First-principles data

* La3LuBiSb3 (space group Amm2), -0.75% biaxial strain in the (001) plane: PET-OMAD-S (machine-learned potential) (remark: doubtful: it relaxed to a cell whose proportions differ from the given one's by over 8%) volume 32.6 Å³ per atom
* Pb3SeTe2 (space group Cmmm), P = 4 GPa: GGA-PBEsol volume 26.6 Å³ per atom
* MgHf2O5 (space group Cmcm): GGA-PBEsol volume 13.1 Å³ per atom
* Ga4Al4Se7S (space group P3m1), +1.5% biaxial strain in the (0001) plane: PET-MAD-S 1.6+D3(BJ) (machine-learned potential) volume 24.7 Å³ per atom
* Ga5As2Sb3 (space group I-4m2), uniaxial [110] strain of +1.6%: HSE06 hybrid DFT volume 26.6 Å³ per atom
* Pb6CdSnSe8 (space group P2/m): GGA-PBEsol volume 27.3 Å³ per atom
* Sc2Cu9Ga (space group P4/mmm): HISS volume 14.0 Å³ per atom
* Mg4SnSiO8 (space group P3m1): SevenNet-l3i5+D3(BJ) (machine-learned potential) volume 11.3 Å³ per atom
* InAl4N2As3 (space group R3m): GGA-PBEsol volume 18.5 Å³ per atom
* Cu3AgZn2Si2Te8 (space group C2): GGA-PBEsol volume 26.8 Å³ per atom
* WS2 (space group P-6m2), P = 4.5 GPa: CHGNet 0.3.0+D3(BJ) (machine-learned potential) volume 17.0 Å³ per atom; vs experiment: WS2 (R3m) at ambient pressure: volume 17.74 Å³/atom (diffraction)
* LuVPO (space group Pmma): GGA-PBEsol volume 16.2 Å³ per atom
* Ta2SiGe (space group Pmmm): GGA-PBEsol volume 15.9 Å³ per atom
* Ba3NiN2O (space group P4/mmm): r2SCAN meta-GGA volume 21.4 Å³ per atom
* Ni3P-type Ta3Ge, +3% biaxial strain parallel to (001): r2SCAN meta-GGA volume 18.0 Å³ per atom
* H8NC3Cl (space group P21/c), +2.4% uniaxial strain along [010]: r²SCAN+D3(BJ)-ATM volume 9.3 Å³ per atom; vs experiment: unstrained H8NC3Cl (P21/c): volume 9.42 Å³/atom (296 K, diffraction)